- AlInLi<sub>2</sub> (Fm-3m), constrained to the Li<sub>2</sub>AgAl lattice: DFT (PBEsol) (remark: without LO-TO splitting) highest optical phonon frequency at Γ 416 1/cm
- CdHgSSe (R3m), -1.5% uniaxial strain along [0001]: revPBE+D3(BJ) (remark: without LO-TO splitting) highest optical phonon frequency at Γ 265 1/cm
- NaCl-type HfC, +3% (110) biaxial strain: MACE-MPA-0 (machine-learned potential) (remark: without LO-TO splitting) highest optical phonon frequency at Γ 354 1/cm
- ZnMgO<sub>2</sub> (P3m1), pressure: 8 GPa: DFT (PBEsol) (remark: without LO-TO splitting) highest optical phonon frequency at Γ 591 1/cm
- PbGeSe<sub>4</sub> (Cmmm): SevenNet-0 (machine-learned potential) (remark: without LO-TO splitting) highest optical phonon frequency at Γ 205 1/cm
- ZnSe: PBE+D3(BJ) (remark: without LO-TO splitting) highest optical phonon frequency at Γ 211 1/cm [experimental value: highest zone-centre phonon = 205 cm⁻¹ (zinc blende, powder, 300 K, Raman scattering)]
- Bi<sub>3</sub>Y<sub>4</sub>Sb (Pm-3m), under +3% shear between [110] and [001]: MACE-MPA-0 (machine-learned potential) (remark: without LO-TO splitting) highest optical phonon frequency at Γ 149 1/cm
- La2NiTiO6 (P4/mmm): CHGNet 0.3.0 (machine-learned potential) (remark: without LO-TO splitting) highest optical phonon frequency at Γ 636 1/cm
- AlYO<sub>3</sub> (R-3c), under +2.25% shear between [0001] and [1-100]: DFT (PBEsol) (remark: without LO-TO splitting) highest optical phonon frequency at Γ 764 1/cm
- Hf3Si3N8 (P-6): r2SCAN meta-GGA (remark: without LO-TO splitting) highest optical phonon frequency at Γ 980 1/cm
- Ge<sub>2</sub>SSe, atomically thin sheet, +0.5% equibiaxial in-plane strain: DFT (PBE) (remark: doubtful: it relaxed to a cell whose proportions differ from the given one's by over 8%; without LO-TO splitting) highest optical phonon frequency at Γ 300 1/cm
- Co<sub>7</sub>Mn (P4/mmm): PET-OMat-S (machine-learned potential) (remark: without LO-TO splitting) highest optical phonon frequency at Γ 265 1/cm
- rock-salt LaAs (Fm-3m), -3.6% biaxial strain in the (001) plane, other dimensions held: DFT (PBE) (remark: without LO-TO splitting) highest optical phonon frequency at Γ 159 1/cm
- Ga<sub>3</sub>InTe<sub>2</sub>Se<sub>2</sub> (P3m1): DFT-LDA (remark: without LO-TO splitting) highest optical phonon frequency at Γ 291 1/cm
- GaAs, [110] axis strained by +4.5%, remaining dimensions unchanged: DFT (PBE) (remark: without LO-TO splitting) highest optical phonon frequency at Γ 243 1/cm [experimental value: unstrained GaAs (F-43m): highest zone-centre phonon = 268.2 cm⁻¹ (far-infrared ellipsometry)]
- WS<sub>2</sub>, atomically thin sheet, -0.8% equibiaxial in-plane strain: PET-OMat-S (machine-learned potential) (remark: without LO-TO splitting) highest optical phonon frequency at Γ 429 1/cm